Computed values

When NbFe6Ge4Si2 (P6/mmm) is calculated with r²SCAN, the magnetic moment per atom is 0.00 μB/atom.
When RuNi6Pd2 (Immm) is calculated with r²SCAN (remark: doubtful), the magnetic moment per atom is 0.81 μB/atom.
When α-oxygen (C2/m) (at 1.5 GPa) is calculated with LDA, the magnetic moment per atom is 1.00 μB/atom.
We ran r²SCAN on Y3MnAl3Ga2 (P-62m) (on the lattice of Y3MnAl3Si2) and found that its magnetic moment per atom is 0.31 μB/atom.
When Fe2In (P-3m1) (on the lattice of Fe2Al) is calculated with revTPSS, the magnetic moment per atom is 1.51 μB/atom.
When Co3PtAl2 (Cm) is calculated with HSE06, the magnetic moment per atom is 0.93 μB/atom.
When La2GaNiO6 (R-3) is calculated with PBEsol, the magnetic moment per atom is 0.10 μB/atom.
When RuCoNi2 (Imm2) (+1.5% uniaxial strain along [001]) is calculated with OFR2, the magnetic moment per atom is 0.89 μB/atom.
When Ni3Fe (Pmmm) is calculated with PBEsol, the magnetic moment per atom is 1.10 μB/atom. Measurements on Ni3Fe (Pm-3m) find a saturation moment per atom of 1.183 μB (magnetic induction).
When CrRh2Pb (I4/mmm) (-1% biaxial strain in the (001) plane) is calculated with LDA (VWN), the magnetic moment per atom is 0.00 μB/atom.
We ran LDA on CoNi4Ag3 (Cmmm) and found that its magnetic moment per atom is 0.45 μB/atom.
We ran PBEsol on AgCo4 (I4/m) and found that its magnetic moment per atom is 1.31 μB/atom.
We ran LDA on MnBPb (P2_1/m) (spins up-down-up-down) and found that its magnetic moment per atom is 0.00 μB/atom.
When U2Ni2In (P4/mbm) (+1.6% biaxial strain in the (001) plane) is calculated with LDA, the magnetic moment per atom is 0.41 μB/atom.
We ran LDA on Sn2VMo2S10 (P-3m1) and found that its magnetic moment per atom is 0.07 μB/atom.
We ran PBEsol on Ti2Ta2CoAl7 (Imm2) (-1% biaxial strain in the (001) plane) and found that its magnetic moment per atom is 0.04 μB/atom.